First-principles data

Compound & Symmetry & Case & Method & Mean atomic volume [Å^3/atom] & experimental value \\
\hline
Zn6S3Te2Se & P31m & - & revPBE+D3 & 22.6 & - \\
Al$_2$AsPO$_8$ & P222, orthorhombic & - & SevenNet-0+D3(BJ) (machine-learned potential) & 14.4 & - \\
Ge$_3$Si & P$\bar{3}$m1, trigonal & - & PET-OMat-S (machine-learned potential) & 22.9 & - \\
GaIn$_2$Sc$_2$N$_5$ & R3m, rhombohedral & ε$_{biax}$ = -0.75% in the (0001) plane & PET-OMat-S+D3(BJ) (machine-learned potential) & 11.4 & - \\
Cd$_4$Ni & I4/mmm, tetragonal & - & GGA-PBE & 22.8 & - \\
NbAg3 & Pm-3m & - & MACE-MPA-0 (machine-learned potential) & 18.5 & - \\
YKSi$_2$O$_6$ & I$\bar{4}$2m, tetragonal & - & GGA-PBEsol & 9.4 & - \\
D022 TaPd$_3$ & - & - & MACE-MPA-0 (machine-learned potential) & 15.5 & volume = 15.01 Å³/atom (diffraction) \\
cubic perovskite LaAlO$_3$ & - & +2% strain applied along the [110] axis & r2SCAN+D3(BJ)-ATM+SOC & 10.9 & unstrained LaAlO3 (Pm-3m): volume = 11.08 Å³/atom (diffraction) \\
SnSi$_2$ & I4/mmm, tetragonal & at 3 gigapascals & GGA-PBEsol & 18.1 & - \\
MoSSe & P6$_3$mc, hexagonal & - & PBE+D3(BJ) & 18.4 & - \\
CdZn3S3Se & R3m & - & Stillinger-Weber (force field) & 21.8 & - \\
GaIn$_3$Cu$_4$O$_8$ & P$\bar{3}$m1, trigonal & ε$_{biax}$ = +0.75% in the (0001) plane & GGA-PBEsol & 13.1 & - \\
AgIrRu$_2$ & C2/m, monoclinic & - & GGA-PBEsol & 14.3 & - \\
MoSTe & R3m, rhombohedral & - & LDA & 20.3 & - \\
Zr$_2$HfN$_3$ & P$\bar{3}$m1, trigonal & +2.25% strain applied along the [0001] axis & CHGNet 0.3.0 (machine-learned potential) & 12.1 & - \\